formula & symmetry & case & theory & volume per atom [A^3/atom] & measured \\
\hline
HoCo2B2 & I4/mmm & - & DFT (r2SCAN) & 11.5 & - \\
MnFe$_2$GeO$_6$ & R3, No. 146 & - & r2SCAN+U & 10.2 & - \\
V$_2$Si$_2$O$_7$ & P-1, No. 2 & - & r2SCAN+U & 10.8 & - \\
Na2HgCl4 & Pbam & no spin & r2SCAN+rVV10 & 23.4 & - \\
CuB6Se2 & Aea2 & - & DFT (r2SCAN) & 12.5 & - \\
Ni$_5$Al$_6$O$_{14}$ & Cmmm, No. 65 & - & DFT (r2SCAN) & 9.4 & - \\
Li2MgSnSe4 & I-4m2 & - & r2SCAN+rVV10 & 20.9 & - \\
BAsO$_3$ & Pna2$_1$, No. 33 & - & DFT (r2SCAN) & 13.7 & - \\
BeAl3As3Te & R3m & - & DFT (r2SCAN) & 22.9 & - \\
Ca$_4$SbBr$_5$ & Cmmm, No. 65 & - & r2SCAN+rVV10 & 32.3 & - \\
SiP & P2/m, No. 10 & - & DFT (r2SCAN) & 20.6 & SiP (Cmc21): volume 20.64 Å³/atom (293 K, diffraction) \\
WOsB$_4$ & P-6m2, No. 187 & - & DFT (r2SCAN) & 9.2 & - \\